{"formula": "diamond-cubic germanium", "sg": "Fd-3m", "xc": "r²SCAN-L", "V/N [A^3/atom]": 23, "experiment": "volume = 22.64 Å³/atom (298 K, diffraction)"}
{"formula": "CsCl-type nitinol", "xc": "vdW-DF3-opt2", "V/N [A^3/atom]": 13, "experiment": "TiNi (P21/m): volume = 13.69 Å³/atom (diffraction)"}
{"formula": "tetragonal La5Si3", "sg": "I4/mcm", "xc": "optB86b-vdW", "V/N [A^3/atom]": 27, "experiment": "volume = 28.05 Å³/atom (diffraction)"}
{"formula": "RhAs3", "sg": "Im-3", "xc": "vdW-DF-cx", "V/N [A^3/atom]": 19, "experiment": "volume = 18.86 Å³/atom (diffraction)"}
{"formula": "rock-salt RbH", "sg": "Fm-3m", "xc": "RPBE", "V/N [A^3/atom]": 30, "experiment": "volume = 27.35 Å³/atom (298 K, diffraction)"}
{"formula": "orthorhombic indium(I) bromide", "sg": "Cmcm", "xc": "PBEsol", "V/N [A^3/atom]": 30, "experiment": "volume = 32.67 Å³/atom (diffraction)"}
{"formula": "alpha-germanium telluride", "xc": "revPBE", "V/N [A^3/atom]": 29, "experiment": "GeTe (Fm-3m): volume = 26.81 Å³/atom (diffraction)"}
{"formula": "D022 niobium trialuminide", "sg": "I4/mmm", "xc": "r²SCAN0", "V/N [A^3/atom]": 16}